Sr4Bi6O19 [I23, #197] by HSE06 hybrid DFT → calculated min. direct gap 1.47 eV
Bi4Mo2O11(O2) [P1, #1] by HSE06 hybrid DFT → calculated min. direct gap 3.10 eV
LaYMgO4 [I4mm] by HSEsol → calculated min. direct gap 4.48 eV, crystallographic density Dx 5.71 g/cm3, energy relative to competing phases 178 meV per atom
Bi2GeTeO8 [I-4, #82] by HSE06 hybrid DFT → calculated min. direct gap 3.01 eV, calculated electronic band gap Eg with SOC included 2.77 eV
KLaO2 [R-3m, #166] by HSE06 hybrid DFT → calculated min. direct gap 5.22 eV
Zn3TeSe2 [P3m1, #156] by HSE06 hybrid DFT → calculated min. direct gap 1.42 eV, calculated electronic band gap Eg with SOC included 1.11 eV
Li2O [Pnma, #62] by HSE06 hybrid DFT → calculated min. direct gap 7.49 eV
Ag2SiTe3 [Cmc21, #36] by HSE06 hybrid DFT → calculated min. direct gap 1.36 eV, calculated electronic band gap Eg with SOC included 1.14 eV, crystallographic density Dx 5.66 g/cm3, energy relative to competing phases 1 meV per atom
CuTaO3 [C2/m, #12] by HSE06 hybrid DFT → calculated min. direct gap 3.05 eV, calculated electronic band gap Eg with SOC included 2.95 eV, crystallographic density Dx 6.87 g/cm3, energy relative to competing phases 8 meV per atom [experiment: CuTaO3 (R-3c): band gap = 2.23 eV (powder, diffuse reflectance)]
Bi2SF4 [Cmcm] by HSE06 hybrid DFT → calculated min. direct gap 2.98 eV, calculated electronic band gap Eg with SOC included 2.01 eV
M′-type NdTaO4 by DFT (PBEsol) (remark: 4f levels left out) → calculated min. direct gap 4.31 eV
Na2BiSbO6 [Pnn2, #34] by HSE06 hybrid DFT → calculated min. direct gap 2.51 eV
Na12Nb4O15(O2) [Cm, #8] by HSE06 hybrid DFT → calculated min. direct gap 5.01 eV, calculated electronic band gap Eg with SOC included 5.01 eV, crystallographic density Dx 3.76 g/cm3, energy relative to competing phases 49 meV per atom
KTbS2 [R-3m, #166] by B3LYP (remark: 4f levels left out) → calculated min. direct gap 4.40 eV
Zr2N2Po [Pnma, #62] by HSE06 hybrid DFT → calculated min. direct gap 1.20 eV, calculated electronic band gap Eg with SOC included 0.53 eV
RbNbOBr4 [C2] by HSE06 hybrid DFT → calculated min. direct gap 2.89 eV
Ba2AsSe [I41/amd, #141] by HSE06 hybrid DFT → calculated min. direct gap 0.93 eV, calculated electronic band gap Eg with SOC included 0.87 eV
OsTeSe [P213] by HSE06 hybrid DFT → calculated min. direct gap 0.78 eV, calculated electronic band gap Eg with SOC included 0.47 eV
KAcTe2 [Fd-3m, #227] by HSE06 hybrid DFT → calculated min. direct gap 2.41 eV, calculated electronic band gap Eg with SOC included 2.12 eV
Ge2(CN2)N2 [Pbca, #61] by HSE06 hybrid DFT → calculated min. direct gap 4.75 eV, calculated electronic band gap Eg with SOC included 4.75 eV
Gd16Ga8O35 [P1] by HSE06 hybrid DFT → calculated min. direct gap 3.66 eV, calculated electronic band gap Eg with SOC included 3.53 eV
Ca3TeO6 [R-3, #148] by HSE06 hybrid DFT → calculated min. direct gap 5.31 eV, calculated electronic band gap Eg with SOC included 5.02 eV
Zn6SbIO12 [R-3, #148] by HSE06 hybrid DFT → calculated min. direct gap 3.32 eV, calculated electronic band gap Eg with SOC included 3.19 eV
Nd2O3 [Ia-3] by HSE06 hybrid DFT (remark: 4f levels left out) → calculated min. direct gap 5.17 eV, calculated electronic band gap Eg with SOC included 5.10 eV [experiment: Nd2O3 (C-form, Ia-3): optical gap = 4.0 eV (film, 298 K, UV absorption edge); Nd2O3 (Ia-3): optical gap = 4.8 eV (give or take 0.1, at an unstated temperature, by spectroscopic ellipsometry, on an epitaxial film)]